Task: estimate the HSE06 result for MgAg2SnTe4 (space group I-4).
Answer: calculated VBM–CBM gap 1.13 eV

Q: What does r²SCAN give for trigonal BAl₃P₃As (space group No. 156)?
A: The calculated VBM–CBM gap is 0.75 eV.

Task: estimate the HSE06 result for V2NiCu (space group P4/mmm).
Answer: calculated VBM–CBM gap 0.00 eV

Task: estimate the HSE12s result for IrAgCu3 (space group Cm).
Answer: calculated VBM–CBM gap 0.00 eV

Task: estimate the GGA-PBEsol result for orthorhombic SnGe₂Si₅ (space group No. 25) ((100) plane strained biaxially by -1.2%).
Answer: calculated VBM–CBM gap 0.00 eV

Q: What does HSE12s+SOC give for ZrTaSnSe6 (space group P3m1)?
A: The calculated VBM–CBM gap is 0.00 eV.

Task: estimate the GGA-PBEsol result for tetragonal Ba₄PBiO (space group No. 107) (+2.25% [100]/[001] shear strain).
Answer: calculated VBM–CBM gap 0.47 eV

Q: What does MS1 give for tetragonal CuAgGa₂Se₄ (space group No. 82)?
A: The calculated VBM–CBM gap is 0.35 eV.

Task: estimate the LDA result for trigonal TaZrS₃Te (space group No. 156).
Answer: calculated VBM–CBM gap 0.00 eV

Task: estimate the HSE06 result for TiNb2GaC3 (space group R3m).
Answer: calculated VBM–CBM gap 0.00 eV

Q: What does r²SCAN give for monoclinic Mg₂Zn₂STe₂Se (space group No. 6) (in the Cd₂Zn₂STe₂Se lattice)?
A: The calculated VBM–CBM gap is 1.38 eV.

Q: What does GW (G₀W₀@r²SCAN) give for monoclinic CaMnBr₄Cl₂ (space group No. 5)?
A: The calculated VBM–CBM gap is 2.29 eV.

Q: What does HSEsol give for trigonal NbMoS₃Se (space group No. 156) (uniaxially strained by -1.5% along [112̄0])?
A: The calculated VBM–CBM gap is 0.00 eV.

Q: What does GGA-PBEsol give for Zn2PN3 (space group Cmc21) (-2% uniaxial strain along [100])?
A: The calculated VBM–CBM gap is 2.66 eV.
In the lab, unstrained Zn2PN3 (Cmc21) shows a band gap of 3.7 eV (powder, diffuse reflectance).

Q: What does GW (G₀W₀@r²SCAN) give for monoclinic HfZrSnS₆ (space group No. 8) ((001) plane strained biaxially by -1%)?
A: The calculated VBM–CBM gap is 1.72 eV.

Task: estimate the B3LYP result for Y3NbO7 (space group Cmcm).
Answer: calculated VBM–CBM gap 4.70 eV

Q: What does HSE06 give for fluorite-type AuIn₂ (uniaxially strained by +1.6% along [111])?
A: The calculated VBM–CBM gap is 0.00 eV.
As measured, unstrained AuIn2 (Fm-3m) has a band gap of 0 eV (a metal, no gap).

Task: estimate the GW (G₀W₀@PBEsol) result for L10 FePt (space group P4/mmm) (at 6 GPa).
Answer: calculated VBM–CBM gap 0.00 eV

Task: estimate the HSE06 result for tetragonal BSi₂P (space group No. 122).
Answer: calculated VBM–CBM gap 1.03 eV

Q: What does LDA give for SnGe12Si3 (space group P3m1) (+1.5% biaxial strain in the (0001) plane)?
A: The calculated VBM–CBM gap is 0.00 eV.

Q: What does HSE06 give for monoclinic Ge₅STe₄ (space group No. 12)?
A: The calculated VBM–CBM gap is 0.50 eV.

Q: What does HSE03 give for Sn3Cu2In (space group P-6m2)?
A: The calculated VBM–CBM gap is 0.00 eV.

Q: What does HSEsol give for B2 CoAl (+3% [001]/[110] shear strain)?
A: The calculated VBM–CBM gap is 0.00 eV.
In experiments on unstrained CoAl (Pm-3m), the band gap is 0 eV (metallic, no gap).

Task: estimate the r²SCAN result for tetragonal SrCuSeF (space group No. 129) (uniaxially strained by +1% along [110]).
Answer: calculated VBM–CBM gap 1.74 eV
In experiments on SrCuSeF (P4/nmm), the band gap is 2.8 eV (film, UV-vis-NIR optical transmission).